Calculated properties

[PBE+D3] In3PSb2 [P3m1], (11-20) surface, 4.5 Å film: electron affinity χ = 3.67 eV
[DFT (LDA)] ZrTiGeSi3 (100) surface [C2], slab thickness = 4.3 Å: specific surface energy = 1.71 J m⁻²
[DFT-PBE] MoSiC2 [P3m1], Nb-for-Mo substitution (Nb_Mo), 25% Nb doping: DOS within ~0.4 eV of EF = 0.316 states/eV per atom
[optB88-vdW] zirconium tin platinum sulfide (Zr2SnPtS8) [C2/m], 2D sheet, 1-layer: electron affinity χ = 5.66 eV
[DFT-PBE] scrutinyite-type SnO2 (remark: doubtful: it includes the strain energy of another functional's geometry): heat of formation = -1.66 eV atom⁻¹ [lab value: SnO2 (rutile, P42/mnm): formation enthalpy -138.8 kcal/mol, or -2.006 eV/atom]
[MACE-MPA-0+D3(BJ) (machine-learned potential)] Sn2SiGeO8 [P1]: bulk elastic modulus = 26 GPa
[DFT-PBEsol] rutile IrO2 (100) surface, slab thickness = 6.7 Å: specific surface energy = 2.26 J m⁻²
[WC] TiWAl intermetallic [Fmm2], (001) facet, slab thickness = 14.0 Å (remark: doubtful: it includes the strain energy of another functional's geometry): specific surface energy = 2.38 J m⁻²
[DFT-PBE] SnPb3TeSe3 [Cm], Bi-for-Te substitution (Bi_Te), substituted fraction x = 1/4 (remark: doubtful): substitutional energy = 1.13 eV
[WC] indium gallium nitride (InGaN2) [R-3m], (11-20) facet, slab thickness = 9.4 Å (remark: doubtful: it includes the strain energy of another functional's geometry): specific surface energy = 1.73 J m⁻²
[DFT-PBEsol] BiSbP2O8 [Pm]: heat of formation = -1.97 eV atom⁻¹
[HSE06@PBE] SiGeC2 [P-4m2], (100) surface, 7.9 Å film, hydrogen-capped: theoretical direct gap Eg,dir = 3.173 eV
[DFT-PBEsol] zirconium niobium carbide (ZrNbC2) [R-3m], (11-20) facet, slab thickness = 8.0 Å: work function Φ = 3.55 eV
[DFT-PBEsol] AgBiS2 [R-3m], (11-20) surface, 8.0 Å film: average distance from each atom to its closest neighbor = 2.465 angstrom, film thickness measured between the outermost atomic centers = 6.566 angstrom, shortest interatomic contact = 2.324 angstrom
[DFT-PBE] CaMgH4 [P21/m], neutral H vacancy (site 3 of 4), 24-atom cell, from the pure elements: formation energy E_f = 1.27 eV
[DFT-HSE06] magnesium zinc oxide (MgZnO2) [R-3m], (11-20) facet, slab thickness = 9.1 Å: theoretical E_gap = 2.57 eV [lab value: MgZnO2 (alloy, P63mc): band gap 4.5 eV (film)]